Calculated properties

AgHgS [#12] / r²SCAN / atomic volume 24.2 Å3/atom
RuOs2P12 [P-1] / PBEsol+DMFT / largest long-lived d-shell local moment in the paramagnetic state 0.032 Bohr magnetons / highest instantaneous on-site magnetic moment of the d electrons 1.341 Bohr magnetons
MoCr2 [P63/mmc], (10-10) surface, 4.1 Å film / MACE-MPA-0 (machine-learned potential) / surface energy γ 2.53 J/m²
Pb5CdS6 (10-10) [#164], 3.6 Å thick film / r²SCAN+rVV10+SOC (remark: doubtful: it includes the strain energy of another functional's geometry) / surface energy γ 0.54 J/m²
antiperovskite Mn4N / AM05 / electronic density of states near the Fermi level (within about 0.4 eV) 1.228 states/eV per atom / spin polarisation near the Fermi level 10.58 % / highest spin magnetic moment among all atomic sites 3.655 Bohr magnetons; vs experiment: ordered moment = 0.9 μB (for Mn, face-centre Mn site, antiparallel to corner Mn)
BaWN3 [#1], C_N center (site 6 of 6), doped with 16.7% carbon / GGA-PBEsol (remark: doubtful: the moment doesn't fit the electron count, so bands are partly filled on this k-mesh) / M_tot per cell 0.743 Bohr magnetons / highest spin magnetic moment among all atomic sites 0.079 Bohr magnetons
Ni2InSn2 [Pmmn] / HSE / calculated bandgap energy 0.00 eV
HgZn7S4Te4 [#156], Va_Zn^0 center (site 4 of 7), 48-site supercell, all Δμ = 0 relative to the elemental phases / MACE-MPA-0 (machine-learned potential) / defect formation enthalpy ΔHf 1.92 eV
GeSi10C [#156], Ga_Si center (site 2 of 10), on 1 of 40 sublattice sites / DFT-LDA (remark: doubtful) / M_tot per cell 0.003 Bohr magnetons / highest spin magnetic moment among all atomic sites 0.000 Bohr magnetons
Zr5RuCo4 (110) [#123], 6.7 Å thick film / HSE / electronic density of states near the Fermi level (within about 0.2 eV) 0.450 states/eV per atom / spin polarisation near the Fermi level 1.83 % / highest spin magnetic moment among all atomic sites 1.812 Bohr magnetons
Ba2Ga3Sn [#25], Sb_Sn center, on 1 of 4 sublattice sites / HSEsol / electronic density of states near the Fermi level (within about 0.4 eV) 0.374 states/eV per atom
SrRuO3 [#167] / BEEF-vdW / electronic density of states near the Fermi level (within about 0.4 eV) 0.422 states/eV per atom / spin polarisation near the Fermi level -38.08 % / highest spin magnetic moment among all atomic sites 1.393 Bohr magnetons; vs experiment: SrRuO3 (Pnma): ordered moment = 1.4 μB (for Ru, neutron powder diffraction)